DFT (PBE) run on CsCl-type RuSi, [110] axis strained uniaxially by +1.5% finished: average volume per atom = 13 Å³/atom
PET-OMAD-S (machine-learned potential) run on YMg [R-3m] finished: average volume per atom = 27 Å³/atom; vs measured: YMg (Pm-3m): volume = 27.37 Å³/atom (diffraction)